{"compound": "monolayer MoTe2 on Sc(0001)", "method": "r²SCAN+rVV10", "rigid work of separation [J/m²]": 1.55, "interlayer distance [angstrom]": 2.57, "work function Φ of the contact [eV]": 3.48, "E_vac(with sheet) − E_vac(without sheet) [eV]": 0.744}
{"compound": "Im-3m Cr(100) on Cm B4C(010)", "method": "r²SCAN+rVV10 with HSE06 band edges", "remark": "this method failed a lab check: a barrier's change between two metals on one substrate", "barrier height Φ_Bn [eV]": 2.02, "barrier height Φ_Bp [eV]": 1.76}
{"compound": "Ag(111)/fluorite-type BaF2(110) interface", "method": "r²SCAN+rVV10", "remark": "this method failed a lab check: a work of adhesion's change between two substrates", "interfacial cleavage energy [J/m²]": 0.360, "work of adhesion W_ad (at most 2γ_metal) [J/m²]": 0.365, "wetting angle [deg]": 135}
{"compound": "monoclinic CaGa4O7", "space_group": "No. 15", "method": "r²SCAN", "enthalpy of formation [eV per atom]": -2.31}
{"compound": "Ca0.5Pb0.5ZrO3/Ba0.5Pb0.5ZrO3 interface on a (001) PbHfO3 substrate", "method": "a dielectric-dependent hybrid + spin-orbit coupling", "remark": "this method failed a lab check: barrier for electrons", "conduction band step from Ca0.5Pb0.5ZrO3 to Ba0.5Pb0.5ZrO3 [eV]": -0.550}
{"compound": "SnSe2/BiI3 vdW heterojunction", "method": "HSE06 with r²SCAN's spin-orbit shift", "calculated bandgap of BiI3 [eV]": 2.16, "calculated bandgap of SnSe2 [eV]": 1.45}
{"compound": "TbZn(110)/AlF3(01-12) interface", "method": "r²SCAN+rVV10", "remark": "this method failed a lab check: work of separation", "work of separation (WoS) [J/m²]": 1.03}
{"compound": "Cu2WS4/WSeS vdW heterojunction", "method": "r²SCAN+rVV10", "interlayer binding energy per unit area [meV/Å^2]": 14.4, "interlayer distance [angstrom]": 3.29, "interfacial dipole step ΔV [eV]": 0.0105}
{"compound": "2L-Sb2Se2S", "method": "r²SCAN+rVV10", "k_n [GPa/nm]": 41.0, "k_s [GPa/nm]": 15.7, "vertical distance between the layers' facing surface atoms [angstrom]": 2.82}
{"compound": "Pt–CdS(000-1) interface", "method": "r²SCAN", "interface energy [J/m²]": 0.858}
{"compound": "β-zinc oxalate", "method": "r²SCAN+rVV10", "enthalpy of formation [eV per atom]": -1.37, "lab value": "formation enthalpy = -984.7 kJ/mol (powder)"}
{"compound": "LaZn(110)/RuAl(110) interface", "method": "r²SCAN+rVV10", "work of separation (WoS) [J/m²]": 3.29, "minimum atom–atom distance between film and substrate [angstrom]": 2.60, "contact potential difference Φ(LaZn) − Φ(RuAl) [eV]": -1.59}
{"compound": "RuB2(001)/MgH2(100) interface", "method": "r²SCAN+rVV10", "minimum atom–atom distance between film and substrate [angstrom]": 1.67, "interface dipole barrier [eV]": -0.591}
{"compound": "GeSe(100)/CuPN2(100) interface", "method": "r²SCAN+rVV10", "minimum atom–atom distance between film and substrate [angstrom]": 1.85, "interface dipole barrier [eV]": -1.20}
{"compound": "CuNbO3(021)/PtS2(0001) interface", "method": "r²SCAN+rVV10", "work of separation (WoS) [J/m²]": 0.380, "minimum atom–atom distance between film and substrate [angstrom]": 2.42, "interface dipole barrier [eV]": 0.163}
{"compound": "PtS2/SnS2 vdW heterojunction", "method": "r²SCAN+rVV10 with HSE06 band edges", "conduction band step from SnS2 to PtS2 [eV]": 0.667}